Simulation summary

Crystal, Symmetry, Case, experiment, Theory, Volume per atom [Å3/atom]
Ga2AlAs2Sb, I-4m2, -, -, PBEsol, 24.7
fcc copper, -, -1.5% (001) biaxial strain, unstrained Cu (Fm-3m): volume 11.81 Å³/atom (diffraction), LDA, 10.7